[r2SCAN] cubic AuCu (No. 221), Zr_{Au}, 1 of 16 replaced: DOS within ~0.4 eV of E_F = 0.291 states/eV per atom
[PBEsol] orthorhombic Rb2PtAs2 (1 0 0) (No. 63), 13.2 Å thick: ionization potential (IP) = 2.08 eV
[r2SCAN] tetragonal Rb2MgCdF6 (No. 123), Vac_{Rb} (q = 0), supercell of 40 atoms (remark: doubtful: the moment doesn't fit the electron count, so bands are partly filled on this k-mesh): total spin moment per cell = 0.665 μB, maximum local spin moment = 0.051 μB
[r2SCAN] monoclinic Nb10C7 (1 1 0) (No. 12), 9.7 Å thick: DOS within ~0.2 eV of E_F = 0.531 states/eV per atom
[rVV10] orthorhombic ZrSnS3Se (No. 31), nanosheet, 1L (remark: doubtful): ionization potential (IP) = 6.41 eV
[HSE06] tetragonal Ti2Ni2CuAl5 (1 0 0) (No. 127), 4.3 Å thick: DOS within ~0.2 eV of E_F = 0.547 states/eV per atom
[r2SCAN] orthorhombic Cu2CdGeSe2Te2 (No. 42), Ag_{Cu}, 25% Ag-doped: DOS within ~0.4 eV of E_F = 0.110 states/eV per atom
[DD-RSH-CAM] post-perovskite MgGeO3 (Cmcm), Ga substituting for Mg, 1 in 6 (remark: doubtful: the moment doesn't fit the electron count, so bands are partly filled on this k-mesh): theoretical width of the largest electronic gap close to E_F = 3.555 eV, theoretical HOMO-LUMO energy gap ΔE_HL = 0.000 eV, total spin moment per cell = 0.750 μB, maximum local spin moment = 0.398 μB [lab value: undoped MgGeO3 (Pbca): optical gap 5.68 eV (polycrystal, 295 K, diffuse reflectance)]